Calculations on ordered K2.5Na0.5P in P3m1, no. 156 with hybrid DFT (HSE06) yield a theoretical bandgap energy of 0.8 eV. Calculations on C4 Ge1 Ta4 W1 in P-6m2, no. 187 with DFT (r2SCAN) yield a theoretical bandgap energy of 0.0 eV. With hybrid DFT (HSE06), we obtain for Br2·H2O in Cmcm, no. 63 a theoretical bandgap energy of 3.0 eV. Calculations on Co3 Fe1 O4 in P21, no. 4 with r2SCAN+U yield a theoretical bandgap energy of 0.8 eV. Calculations on La2CTe in R-3m with hybrid DFT (HSE06) yield a theoretical bandgap energy of 0.2 eV. With r2SCAN+rVV10, we obtain for As1 Rb3 in P63/mmc, no. 194 a theoretical bandgap energy of 0.1 eV. With DFT (r2SCAN), we obtain for Ge1 Li2 Mg2 O5 in P21, no. 4 a theoretical bandgap energy of 4.3 eV. With DFT (r2SCAN), we obtain for Ga3 Mg1 Ni4 in Im-3m, no. 229 a theoretical bandgap energy of 0.0 eV. Calculations on Li5 O4 Tl1 in I-42m, no. 121 with r2SCANh yield a theoretical bandgap energy of 3.2 eV. With hybrid DFT (HSE06), we obtain for C2 Ca1 in I4/mmm, no. 139 a theoretical bandgap energy of 2.5 eV. With hybrid DFT (HSE06), we obtain for Ca1 Cl2 F2 Sr1 in P4mm, no. 99 a theoretical bandgap energy of 7.2 eV. With DFT (r2SCAN), we obtain for As4 K3 Sn1 Ta1 in P21, no. 4 a theoretical bandgap energy of 1.0 eV. With hybrid DFT (HSE06), we obtain for I3 Na1 Pb1 in R3c, no. 161 a theoretical bandgap energy of 2.9 eV. Calculations on O4 Pr2 in C2/c, no. 15 with DFT (r2SCAN) (remark: 4f levels left out) yield a theoretical bandgap energy of 3.7 eV. Experiment gives O4 Pr2 (fluorite, Fm-3m) a band gap of 2.0 eV (powder, diffuse reflectance). With r2SCAN+U, we obtain for KTl2FeF6 in C2/m a theoretical bandgap energy of 3.6 eV. Calculations on Au1 Na1 Se2 in C2/m, no. 12 with hybrid DFT (HSE06) yield a theoretical bandgap energy of 0.0 eV.